DFT results

crystal	symmetry	system	functional	remark	cell volume per atom [Å^3/atom]	experiment
InGa2Bi3	#156	external pressure of 1.5 GPa	PBEsol	-	33	-
open-framework Si (Si24)	#63	-1.5% (100) biaxial strain	spline MEAM (force field)	-	21	unstrained Si (Fd-3m): volume = 20.02 Å³/atom (298 K, diffraction)
double perovskite Ba2CaIrO6	-	-	PET-OMat-S (machine-learned potential)	not the ground state	15	volume = 14.63 Å³/atom (298 K, diffraction)
hcp Re	-	-	LDA	-	14	volume = 14.71 Å³/atom (diffraction)